Computed values

AgSF<sub>6</sub> (Fm-3m, #225) by PET-MAD-S 1.6 (machine-learned potential) => elastic constant C<sub>11</sub> 83.50 GPa, elastic constant C<sub>12</sub> 12.83 GPa, elastic constant C<sub>44</sub> 0.14 GPa
LiCl<sub>3</sub> (R-3m, #166) by hybrid DFT (HSE06) => formation energy from the elements -0.9 eV/atom
1T-tantalum(IV) selenide, -1.6% [11-20] uniaxial strain by r2SCAN+D3(BJ) => mean strain normal to the load axis 0.324 %
B<sub>4</sub>AlP<sub>3</sub>As<sub>2</sub> (R3m, #160) by PET-MAD-S 1.6 (machine-learned potential) => VRH shear modulus G 100.6 GPa, aggregate Young's modulus Y (VRH) 236.6 GPa, elastic constant C<sub>11</sub> 259.7 GPa, elastic constant C<sub>12</sub> 42.63 GPa, elastic constant C<sub>13</sub> 44.53 GPa, elastic constant C<sub>33</sub> 319.3 GPa
CsSrF3 (R3c), on the lattice of CsBaF3 by DFT (PBEsol) (remark: without LO-TO splitting) => highest optical phonon frequency at Γ 347 1/cm
ordered Ba<sub>2</sub>Si<sub>0.75</sub>Ge<sub>0.25</sub>O<sub>4</sub> (Pm, #6) by DFT (LDA) => calculated energy gap 4.4 eV
TiHf<sub>2</sub>Se<sub>3</sub>Te<sub>3</sub> (P3m1, #156), +4.5% [11-20] uniaxial strain by r2SCAN+D3(BJ) => volume per atom 28 Å3/atom
AuRbSeS<sub>2</sub> (C2/c, #15) by MACE-MPA-0 (machine-learned potential) (remark: doubtful: it relaxed to a cell whose proportions differ from the given one's by over 8%) => VRH shear modulus G 4.99 GPa, aggregate Young's modulus Y (VRH) 13.17 GPa, isotropic Poisson ratio (VRH) 0.320, speed of sound (longitudinal, polycrystalline) 2.035 km/s, polycrystalline transverse sound velocity 1.048 km/s, Debye temperature Θ<sub>D</sub> from the average sound velocity 111.1 K
InNa<sub>2</sub>SbI<sub>6</sub> (R3, #146) by MS2 (remark: doubtful: it includes the strain energy of another functional's geometry) => formation energy from the elements -0.8 eV/atom
HgNb<sub>3</sub> (Pm-3n, #223) by HISS => volume per atom 18 Å3/atom
MgZn4S3Se2 (R3m), +3.6% uniaxial strain along [1-100] by evGW0@PBEsol => calculated smallest valence-to-conduction band gap at the same k-point 2.754 eV
CaPtGa2Sn (Fmm2) by DFT (r2SCAN) => lattice parameter c 11.67 Å, theoretical density 7.700 g/cm3, mean nearest-neighbor separation 2.696 Å, avg. distance from Pt to its 5 NNs 2.544 Å
InKGe<sub>2</sub>O<sub>6</sub> (C2/c, #15) by hybrid DFT (HSE06) => volume per atom 14 Å3/atom
Fr3YF6 (I4/m) by BEEF-vdW => effective mass of electrons 0.44 m₀
GaPdO<sub>2</sub> (R-3m, #166) by DFT (PBEsol) => bulk modulus 187 GPa
ordered Hf<sub>0.75</sub>Ti<sub>0.25</sub>RhAs (P-43m, #215) by DFT (PBEsol) (remark: without LO-TO splitting) => highest optical phonon frequency at Γ 259 1/cm
GaInMg<sub>3</sub>O<sub>6</sub> (R3m, #160) by MACE-MPA-0 (machine-learned potential) => VRH shear modulus G 50.46 GPa, aggregate Young's modulus Y (VRH) 134.0 GPa, elastic constant C<sub>11</sub> 195.8 GPa, elastic constant C<sub>12</sub> 105.4 GPa, elastic constant C<sub>13</sub> 88.12 GPa, elastic constant C<sub>33</sub> 212.7 GPa
Ti<sub>4</sub>WC<sub>5</sub> (I4/m, #87) by SCAN => N(E) within ~0.2 eV of E<sub>F</sub> 0.263 states/eV per atom
MgGa2Ge (P4/mmm) by DFT (PBEsol) => volume per atom 18 Å3/atom
β-divanadium pentoxide, -1.2% (001) biaxial strain by DD-r2SCANH => calculated energy gap 3.3 eV; vs lab value: unstrained V2O5 (orthorhombic Pmmn): optical gap 2.08 eV (powder, 300 K, UV-vis diffuse reflectance)
WMoPt4 (P4/mmm), +1.6% uniaxial strain along [001] by hybrid DFT (HSE06) => calculated energy gap 0.0 eV
BiSrPO<sub>6</sub> (P312, #149) by DFT (PBEsol) => formation energy from the elements -1.9 eV/atom
ordered Hf<sub>0.25</sub>Zr<sub>0.75</sub>Pd<sub>2</sub> (Immm, #71) by r2SCAN+SOC => N(E) within ~0.4 eV of E<sub>F</sub> 0.518 states/eV per atom
B19 MoIr (Pmma) by DFT (r2SCAN) => formation energy from the elements -0.3 eV/atom